Computed values

Formula, Space group, Case, Method, Remark, Result, experimental value
NpTe, Pm-3m, -, r²SCAN+rVV10, -, magnetic moment per atom 2.5 μB/atom, -
NiH, Fm-3m, compare: elements, PBEsol, -, volume calculated with the PBEsol functional 6.18 Å³ per atom; E_form at the PBEsol level -0.136 eV/atom, "formation enthalpy -4.4 kJ/mol, or -0.0228 eV/atom"
(20-1) AlIr2Sr2 surface, C2/c, -, PBE, -, work function Φ 3.0 eV, -
(10-10) Al3Ir2Th surface, P6/mmm, -, r2SCAN, -, "adsorption energy of intact CH4 (r²SCAN) -0.15 eV; energy of dissociatively adsorbed CH4 with adjacent fragments, using the r²SCAN functional -0.67 eV", -
C6Na, R-3m, -, r²SCAN+rVV10, -, theoretical density 2.20 g/cc; cohesive energy 6.75 eV/atom; total DOS at the Fermi energy 0.22 per eV per atom, -
"SiC: 4H-SiC with 1 C and 2 N added, structure 39c874", -, -, our DFT code (PBEsol), -, relative energy (starting structure = 0) -2.04 eV, -
YSiAs2F13, P1, -, r2SCAN, -, magnetic moment per atom 0.0 μB/atom, -
MgRhF5, C2/c, -, r2SCAN, -, E_f -2.6 eV/atom, -
Ni2P, Fm-3m, -, PBE, -, theoretical density 6.80 g/cc; E_hull (compound itself excluded from the hull) -22 meV per atom; cohesive energy 4.84 eV/atom; total DOS at the Fermi energy 0.83 per eV per atom, Ni2P (P-62m): density 7.2 g/cm³ (pycnometry)
CFI-type SiO2 at 380 K and 1 bar, -, -, PBE-D3(BJ), -, lattice energy relative to the quartz form 9.08 kJ/mol per T, -
tetragonal F4LiY, -, -, HSE06, -, calculated band gap E_g 10.4 eV, optical gap 10.5 eV (host band transition energy)
"SnS grown at 300 °C with anion share 1, incorporating 30% SnSe and 10^18.4 sodium atoms per cm³", -, -, HSE (33% exact exchange) defect energies in mass action, an upper limit, log10 of the compensating charge concentration in cm⁻³ 12, -
I2OTh, C2/m, -, HSE06, -, calculated band gap E_g 3.3 eV, -
F on a 3-fold site in a 2 nm HfO2 film over a 1.205 nm SiO2 interfacial layer with a +0.4 V dipole layer, -, -, PBEsol, -, EOT 1.66 nm, -
(010) LaRh3Si2 surface, Imma, -, r²SCAN+rVV10, -, surface energy per unit area 2.2 J/m2, -
"Si–5% Ge alloy with boron doping of 10^20.3 cm⁻³, grown at 650 °C under a hydrogen partial pressure of 10^−1 bar and post-annealed at 300 °C", -, -, VASP (PBEsol), an upper limit, log10 of the compensating charge concentration in cm⁻³ 12, -
Ba3PbNd8Pd4O20, Pnc2, -, HSE06, -, mean atomic volume 15 Å³ per atom, -
Zn3WN4, Pmn21, -, r2SCAN, -, magnetic moment per atom 0.0 μB/atom, -
BaCu2LaO6Sr, I4mm, spin-paired calculation, r2SCAN, -, mean atomic volume 14 Å³ per atom, -
B2 BeCo, -, -, PBE, -, mean atomic volume 9 Å³ per atom, volume 8.85 Å³/atom (diffraction)
(001) GePPd surface, Pbca, -, r²SCAN+rVV10, -, surface energy per unit area 1.0 J/m2, -
CeCo4In, R3m, -, r2SCAN, the magnetic order is undecided, largest site-resolved magnetic moment 1.81 μ_B; saturation magnetic polarisation J_s 0.00 T; absolute DOS spin polarization at E_F 0.0 %, -
F12PbSb2, Pa-3, -, r²SCAN+rVV10, -, magnetic moment per atom 0.0 μB/atom, -
"MoS2, doped with 10^19.6 cm⁻³ Ta, grown at 1000 °C with anion share 0.8 and 10^−4 bar of hydrogen, annealed at 675 °C", -, -, our DFT code (r²SCAN), "hydrogen from H2 or its compound with the anion, whichever gives it the lower chemical potential", log10 of the hole concentration in cm⁻³ 19.21; decimal logarithm of the solubility in atoms per cubic centimetre 20.81; solute supersaturation Δμ -0.756 eV, -
(112) Br4Cs2Pd surface, P42/mnm, -, r²SCAN+rVV10, -, surface energy per unit area 0.2 J/m2, -
CuF4Ni, Cmmm, -, r2SCAN, -, mean atomic volume 11 Å³ per atom, -
AsClO3Pb, P-3, -, r2SCAN, -, effective mass of electrons 0.54 m_0, -
"GaP:Be ([Be] = 1×10¹³ cm⁻³, ε = +0.6%)", -, -, VASP (r²SCAN), -, binding energy (BE) 44.9 meV; rms radius r_rms 2.48 nm, -
pyrochroite H2MnO2, -, -, r²SCAN+rVV10, -, calculated minimum direct band gap 1.74 eV, -
CdI, C2/m, -, r²SCAN+D4, -, E_f -0.4 eV/atom, -
LuYF6, P-6, -, a calculation of Ce³⁺'s light (PBEsol ΔSCF and a learned potential's force constants), -, Ce³⁺ emission bandwidth at 300 K (each of the two bands) 335 meV, -
S5SrY4, I4/mmm, -, r2SCAN, -, E_f -2.3 eV/atom, -